First-principles data

| Formula | Symmetry | Method | Result | expt. |
|---|---|---|---|---|
| AgMnO3 | P-1 | r2SCAN+U | incompressibility 147 GPa | - |
| α-Bi5O7I | - | HSE | calculated minimum vertical gap between the valence and conduction bands 3.80 eV; calculated band gap with SOC 3.06 eV; calculated lowest direct bandgap including spin-orbit interaction 3.18 eV | band gap 2.59 eV (orthorhombic, powder, UV-Vis diffuse reflectance) |
| C14H9CuN6S | Ama2 | r2SCAN+rVV10 shifted to the HSE06 gap | RI (long-wavelength limit) 2.09; high-frequency dielectric constant 4.37; RI at 589 nm 1.84; long-wavelength birefringence 0.083; optical birefringence at 589 nm 0.199; direct absorption onset at α = 1 μm⁻¹ 1.58 eV | - |
| KSrTiF6 | Imma | r2SCAN+U | V/N 16 Å3/atom | - |
| C4H16Mo4N2O14 | P-1 | r2SCAN+U+rVV10 | V/N 10 Å3/atom | - |
| C16H8N6 | P21/c | r2SCAN+rVV10 | hole effective mass at 25° from [101] 34 m₀ | - |
| CaPtAl2Si | I4mm | r²SCAN | calculated band gap with SOC 0.00 eV | - |
| KCoNpN3 | P-1 | r²SCAN | V/N 17 Å3/atom | - |
| Ta3Ru | P4/mmm | r²SCAN | incompressibility 241 GPa | - |
| Ba2AmTaO6 | C2/m | r²SCAN | E_form -3.3 eV per atom | - |
| C2H10F7N2Ta | C2/c | r2SCAN+rVV10 | calculated lowest direct bandgap including spin-orbit interaction 6.05 eV | - |
| BaInBi3 | Pmn21 | r2SCAN+rVV10 | mean Bader charge on barium atoms 1.28 e; mean Bader charge on indium atoms 0.09 e; mean Bader charge on bismuth atoms -0.45 e | - |
| RhAs4 | P21/c | r²SCAN | small-sphere absorption in water over the 400–700 nm range 8.6 μm²/μm³; small-sphere absorption in water over the 700–1350 nm range 5.7 μm²/μm³ | - |
| Sc2CBi | R-3m | r²SCAN | imaginary part of the interband dielectric function at 3 eV 11; imaginary part of the interband dielectric function at 5 eV 8.4 | - |
| YPt4B | P6/mmm | r²SCAN | C11 314 GPa; C12 144 GPa; C13 140 GPa; C33 351 GPa; C44 48.4 GPa | - |
| C10H12N2O6SZn | C2/c | r2SCAN+rVV10 | bandgap pressure coefficient αP -19.8 meV/GPa; calculated volume deformation potential of the band gap aV 0.41 eV; calculated direct-gap volume deformation potential aV 0.41 eV; bulk modulus −V(∂P/∂V) 20.6 GPa | - |
| Tl2ThF6 | P-62m | r2SCAN + SOC | spin splitting ΔEVB 0.00 meV; spin splitting ΔCB 0.00 meV | - |
| Mg3AgAu5 | P63/mcm | r²SCAN | imaginary part of the interband dielectric function at 3 eV 5.1; imaginary part of the interband dielectric function at 5 eV 4.2 | - |
| RhSnIrO6 | P42nm | r²SCAN | highest spin moment in any atom-centred sphere 0.56 μB; stabilization energy of the best altermagnetic state over the best competing magnetic state -1.9 meV per magnetic atom | - |
| Pb2CoWO6 (lead cobalt tungstate) | C2/m | r2SCAN+U | bandgap pressure coefficient αP -23.1 meV/GPa; calculated volume deformation potential of the band gap aV 3.44 eV; calculated direct-gap volume deformation potential aV 3.35 eV; slope of ln(magnetic moment) vs. ln(volume) 0.00; bulk modulus −V(∂P/∂V) 149 GPa | - |
| LaZn2Al6 | P4/mmm | r²SCAN | L* 90; a* -1; CIE b* 0.00; CIELAB chroma C* 1 | - |
| RbPdTeO6 | P312 | r²SCAN | E_form -0.9 eV per atom | - |
| CuNiMnSe4 | Imma | r²SCAN | calculated band gap Eg 0.0 eV | - |
| MgTiNiPt | F-43m | r²SCAN | mean Bader charge on magnesium atoms 1.60 e; mean Bader charge on titanium atoms 1.50 e; mean Bader charge on nickel atoms -0.80 e; mean Bader charge on platinum atoms -2.30 e | - |